DFT results

## SrCaTe2 (space group R-3m)
DFT (PBEsol) results
B_0: 38 GPa

## D019 Fe3Sn, uniaxial strain ε = -0.5% along [1-100]
HSE12 results
net magnetic moment μ: 2.2 μB/atom
observed: unstrained Fe3Sn (P63/mmc): saturation moment per atom = 1.7 μB (single crystal, 2 K, SQUID magnetometry)

## Ag2SnSeTe2 (space group No. 36)
PET-MAD-S 1.6 (machine-learned potential) results
remark: without LO-TO splitting
highest optical phonon frequency at Γ: 191 cm⁻¹

## NiPd (space group No. 166)
r2SCAN meta-GGA results
net magnetic moment μ: 0.6 μB/atom

## 3R-copper indium oxide
HISS results
frequency of the lowest Γ-point optical mode (negative values denote imaginary frequencies): 128.6 cm⁻¹

## Fe3Rh (space group No. 221)
HSE12 results
remark: not the ground state
net magnetic moment μ: 2.7 μB/atom
observed: Fe0.75Rh0.25 (alloy): saturation moment per atom = 2.39 μB (0 K)

## Rb2AsCl5 (space group No. 107)
r2SCAN meta-GGA results
theoretical density: 2.801 g/cm³
average nearest-neighbor distance ⟨d_NN⟩: 2.665 angstrom
a: 7.505 angstrom
unit cell dimension c: 8.907 angstrom
mean distance d_avg of the 10 nearest atoms from the Rb site: 3.524 angstrom

## LaCuPdIn (space group No. 160), at the lattice parameters of LaPtPdIn
DFT (PBEsol) results
electronic density of states near the Fermi level (within about 0.2 eV): 0.731 states/eV per atom
average v_F: 4.366 10⁵ m/s
direction-averaged Drude plasma frequency: 4.787 eV
free-carrier plasma energy in the ab plane: 5.463 eV
c-axis Drude plasma frequency: 3.010 eV
direction-averaged resistivity scaling figure of merit (ρ_0λ): 11.90 10⁻¹⁶ Ω m²

## HfTi3N4 (space group No. 47)
DFT (PBEsol) results
elastic Debye temperature θ_D: 744.7 K

## W4GaC2As (space group No. 187)
HSE06 hybrid DFT results
electronic density of states near the Fermi level (within about 0.2 eV): 0.451 states/eV per atom

## Fr2AuScBr2Cl4 (space group No. 139)
AM05 results
calculated min. direct gap: 2.591 eV

## YVN2 (space group No. 194)
optB88-vdW results
average volume per atom: 11 Å³/atom